Calculated properties

r²SCAN+rVV10 predicts that Li2BeB4C4 (space group P21/m) has a formation energy of -0.31 eV per atom.

r²SCAN predicts that the lead zirconium titanium oxide Pb3ZrTi2O9 (space group Pmm2) has a formation energy of -2.60 eV per atom.

LDA gives L12 Pt3Sn (space group Pm-3m) a formation energy of -0.39 eV per atom. As measured, it has a formation enthalpy of -200 kJ/mol (give or take 0.022, at 298 K, by direct calorimetry).

r²SCAN predicts that lithium trivanadate (space group P21/m) has a formation energy of -2.52 eV per atom.

r²SCAN predicts that the titanium sulfide Ti5S8 (space group C2/m) has a formation energy of -1.61 eV per atom.

r²SCAN gives ThP2O7 (space group R-3) a formation energy of -2.97 eV per atom.

r²SCAN+rVV10 gives the cesium niobium selenide CsNbSe2 (space group P63/mmc) a formation energy of -1.14 eV per atom.

HSE gives La5YTi6Sb6O36 (space group C2) a formation energy of -2.70 eV per atom.

r²SCAN gives BaZn3(NH2)3F5 (space group P1) a formation energy of -1.49 eV per atom.

r²SCAN gives Ti4O3N (space group Pm-3m) a formation energy of -2.38 eV per atom.

r²SCAN predicts that intermetallic AcRh (space group Pnma) has a formation energy of -0.67 eV per atom.

r²SCAN gives Rb3GdMgHfO6 (space group C2) a formation energy of -2.72 eV per atom.

HSE predicts that Ca2Si3O8 (space group P21/c) has a formation energy of -3.06 eV per atom.

r²SCAN0 predicts that RbBa2Sr2Ca2H5S4 (space group Ccce) has a formation energy of -1.54 eV per atom.

r²SCAN gives MgTi36InSi16N18 (space group Pm) a formation energy of -1.28 eV per atom.

r²SCAN predicts that Sr4Y6Si6O25 (space group P-6) has a formation energy of -3.48 eV per atom.

r²SCAN predicts that Be8Hg2Po7Te3 (space group P1) has a formation energy of -0.18 eV per atom.

r²SCAN predicts that CeBiHf10O24 (space group P1) has a formation energy of -3.52 eV per atom.

r²SCAN gives the silver vanadium selenide Ag3VSe4 (space group P-43m) a formation energy of -0.39 eV per atom.

HSE predicts that the indium gallium aluminum arsenide In5Ga2AlAs8 (space group P-4) has a formation energy of -0.40 eV per atom.

r²SCAN gives Sr4NiPd3B4N4 (space group Pm) a formation energy of -0.70 eV per atom.

r²SCAN+U gives K2Cu4O(SO4)4 (space group P-421c) a formation energy of -1.49 eV per atom.

r²SCAN+U predicts that the rubidium sodium cerium fluoride Rb2NaCeF6 (space group Fm-3m) has a formation energy of -3.53 eV per atom.

r²SCAN gives the magnesium nickel hydride MgNi2H3 (space group Cmce) a formation energy of -0.20 eV per atom.

r²SCANh predicts that NaCa5Cu6P5Te (space group Cm) has a formation energy of -0.93 eV per atom.

r²SCAN+rVV10 predicts that the potassium lanthanum indium telluride K2La5In2Te6 (space group P63mc) has a formation energy of -1.56 eV per atom.

r²SCAN+rVV10 predicts that Hf15Ti4C16As4 (space group R-3m) has a formation energy of -1.06 eV per atom.

r²SCAN+U gives MoTeO6 (space group P2/c) a formation energy of -1.46 eV per atom.

r²SCAN gives intermetallic Fe3Ru (space group Fm-3m) a formation energy of 0.05 eV per atom.

r²SCAN+rVV10 predicts that Sr2PtO3 (space group Pmm2) has a formation energy of -2.26 eV per atom.

r²SCANh predicts that Bi12In19IrO48 (space group P-1) has a formation energy of -1.49 eV per atom.

r²SCAN+rVV10 gives GdCd7Zn8AsTe7Se8 (space group Cm) a formation energy of -0.68 eV per atom.